Computed values

FeMnNi (P3m1) by PET-OMat-S (machine-learned potential) => shear modulus (Hill average) 107.2 GPa, Young's modulus (Hill average) 249.2 GPa, elastic constant C11 291.9 GPa, elastic constant C12 52.09 GPa, elastic constant C13 15.58 GPa, elastic constant C33 356.9 GPa; vs experimental value: FeMnNi (alloy, Fm-3m): shear modulus 76.1 GPa (293 K)
Al₅Sb₄Bi (R3m) by PET-OMat-S (machine-learned potential) => shear modulus (Hill average) 27.00 GPa, Young's modulus (Hill average) 67.80 GPa, Poisson's ratio (Hill average) 0.256, longitudinal speed of sound in a polycrystal 4.287 km/s, transverse speed of sound in a polycrystal 2.457 km/s, elastic Debye temperature 259.1 K
Pt₂CoPdSi₈ (R3̄m) by MACE-MPA-0 (machine-learned potential) => shear modulus (Hill average) 22.49 GPa, Young's modulus (Hill average) 64.18 GPa, elastic constant C11 164.2 GPa, elastic constant C12 122.5 GPa, elastic constant C13 139.5 GPa, elastic constant C33 223.5 GPa
Ge3Si3N8 (R3) by DFT (LDA) => shear modulus (Hill average) 132.1 GPa, Young's modulus (Hill average) 333.8 GPa, elastic constant C11 448.8 GPa, elastic constant C12 144.6 GPa, elastic constant C13 109.8 GPa
cubic BaZrO₃ by MACE-MPA-0+D3(BJ) (machine-learned potential) => shear modulus (Hill average) 89.17 GPa, Young's modulus (Hill average) 224.8 GPa, elastic constant C11 301.7 GPa, elastic constant C12 83.56 GPa, elastic constant C44 77.91 GPa, Poisson's ratio (Hill average) 0.260; vs experimental value: shear modulus 103 GPa, Young's modulus 240.5 GPa (polycrystal, 96% dense, 298 K), Poisson's ratio 0.237 (polycrystal, 96% dense, 298 K)
In₄NAsSb₂ (R3m) by MACE-MPA-0 (machine-learned potential) => shear modulus (Hill average) 6.44 GPa, Young's modulus (Hill average) 18.49 GPa, elastic constant C11 56.46 GPa, elastic constant C12 51.40 GPa, elastic constant C13 32.75 GPa, elastic constant C33 78.98 GPa
HfCrSb₂ (P3̄m1) by SevenNet-l3i5 (machine-learned potential) (remark: not the ground state) => shear modulus (Hill average) 30.85 GPa, Young's modulus (Hill average) 79.61 GPa, elastic constant C11 93.29 GPa, elastic constant C12 54.68 GPa, elastic constant C13 49.81 GPa, elastic constant C33 78.15 GPa
In₂GaSb₃ (I4̄m2) by DFT-PBE (remark: doubtful) => shear modulus (Hill average) 20.44 GPa, Young's modulus (Hill average) 52.19 GPa, elastic constant C11 68.09 GPa, elastic constant C12 19.33 GPa, elastic constant C13 29.01 GPa, elastic constant C33 59.74 GPa
Sn₄SSe₂Te (C2/m) by PET-OMAD-S (machine-learned potential) => shear modulus (Hill average) 23.23 GPa, Young's modulus (Hill average) 60.33 GPa, Poisson's ratio (Hill average) 0.299, longitudinal speed of sound in a polycrystal 3.625 km/s, transverse speed of sound in a polycrystal 1.942 km/s, elastic Debye temperature 216.0 K
CsCl-type LaAg (Pm-3m) by PET-MAD-S 1.6 (machine-learned potential) => shear modulus (Hill average) 8.32 GPa, Young's modulus (Hill average) 23.67 GPa, elastic constant C11 55.03 GPa, elastic constant C12 49.35 GPa, elastic constant C44 16.44 GPa, Poisson's ratio (Hill average) 0.423; vs experimental value: C11 60.3 GPa (270 K, elastic constant measurement), C12 43.2 GPa (270 K, elastic constant measurement), C44 20.9 GPa (270 K, elastic constant measurement)
Ba₂InNbO₆ (P4/mmm) by SevenNet-l3i5 (machine-learned potential) => shear modulus (Hill average) 73.25 GPa, Young's modulus (Hill average) 184.6 GPa, elastic constant C11 257.0 GPa, elastic constant C12 80.85 GPa, elastic constant C13 73.74 GPa, elastic constant C33 194.8 GPa
In₅P₂Sb₃ (I4̄m2) by SevenNet-0 (machine-learned potential) => shear modulus (Hill average) 12.56 GPa, Young's modulus (Hill average) 34.14 GPa, elastic constant C11 55.50 GPa, elastic constant C12 29.47 GPa, elastic constant C13 33.97 GPa, elastic constant C33 57.16 GPa
Li₁₂CrMoN₈ (P4̄m2) by PET-OMat-S (machine-learned potential) => shear modulus (Hill average) 69.10 GPa, Young's modulus (Hill average) 162.4 GPa, elastic constant C11 185.4 GPa, elastic constant C12 48.44 GPa, elastic constant C13 32.65 GPa, elastic constant C33 156.9 GPa
MgCdHgTe₃ (P3m1) by PET-OMAD-S (machine-learned potential) => shear modulus (Hill average) 9.75 GPa, Young's modulus (Hill average) 26.91 GPa, elastic constant C11 55.25 GPa, elastic constant C12 31.10 GPa, elastic constant C13 26.99 GPa, elastic constant C33 56.63 GPa
BiSb₅Se₆ (P3m1) by MACE-MPA-0+D3(BJ) (machine-learned potential) => shear modulus (Hill average) 17.41 GPa, Young's modulus (Hill average) 45.87 GPa, elastic constant C11 73.00 GPa, elastic constant C12 29.99 GPa, elastic constant C13 31.78 GPa, elastic constant C33 49.77 GPa
Na₂SnTeO₆ (R3̄) by PET-OMat-S+D3(BJ) (machine-learned potential) => shear modulus (Hill average) 70.57 GPa, Young's modulus (Hill average) 181.2 GPa, elastic constant C11 260.6 GPa, elastic constant C12 92.62 GPa, elastic constant C13 82.17 GPa, elastic constant C33 225.4 GPa